[r2SCAN] Ag2SeO4 (space group Fddd): formation energy = -0.54 eV/atom [observed: formation enthalpy = -420.5 kJ/mol, or -0.6226 eV/atom (compiled standard enthalpy of formation)]